We ran DFT-PBEsol on Ge3 Si5 (Amm2, no. 38) and found that its lattice constant a is 3.903 Å, its lattice constant b is 7.798 Å, its lattice constant c is 11.02 Å, its density is 3.550 g/cm³, its mean distance to the nearest neighbour is 2.372 Å and its shortest distance from Ge to its first shell of neighbours is 2.388 Å. We ran rev-vdW-DF2 on Ti2SSe2Te (P3m1) (-3% biaxial strain in the (0001) plane) and found that its density of states within about 0.2 eV of the Fermi level is 0.642 states/eV per atom, its energy relative to the unstrained cell is 16.55 meV/atom and its mean in-plane stress, positive in tension is -4.031 GPa. When Mo1 Nb1 Se8 W2 (Pmm2, no. 25) (uniaxial strain ∥ [001]: +1%) is calculated with rev-vdW-DF2, the longest distance from Se to its first shell of neighbours is 2.605 Å and the mean transverse strain is -0.225 %. We ran PW91 on A15 Nb3Si (Pm-3n, no. 223) and found that its density of states within about 0.2 eV of the Fermi level is 1.263 states/eV per atom. We ran DFT-PBE on MgCuSn (F-43m) and found that its volume is 20.3 Å³/atom. Measurements on it find a volume of 20.09 Å³/atom (diffraction). We ran DFT-PBE on InGa2As3 (Imm2) (+4.5% uniaxial strain along [001]) and found that its calculated band gap is 0.00 eV. We ran PW91 on Pb6S3SeTe2 (P3m1) (remark: doubtful: it includes the strain energy of another functional's geometry) and found that its energy of formation is -0.39 eV/atom. When Cs2SnI6 double perovskite (uniaxial strain ∥ [111]: +2%) is calculated with PET-OMat-S (machine-learned potential) (remark: without LO-TO splitting), the top optical phonon is 150 cm-1. We ran DFT-PBE on antiperovskite Gd3AlC and found that its net moment is 4.25 μB/atom. We ran PET-MAD-S 1.6 (machine-learned potential) on Al1 Ga1 N1 Sb1 (P3m1, no. 156) (remark: doubtful: the cell is unstable against strain in DFT) and found that its bulk modulus is 66 GPa. When Cu1 Ga1 O2 (Cmc2_1, no. 36) (under an applied pressure of 2.5 GPa) is calculated with DFT-PBEsol, the volume is 11.2 Å³/atom. Experimentally, Cu1 Ga1 O2 (R-3m) at ambient pressure has a volume of 11.32 Å³/atom (diffraction). We ran DFT-PBE on As2 Fe1 La1 O6 (R3m, no. 160) and found that its hole mass (harmonic mean over directions) is 1.079 m_e and its largest spin moment on one atom is 3.925 μB.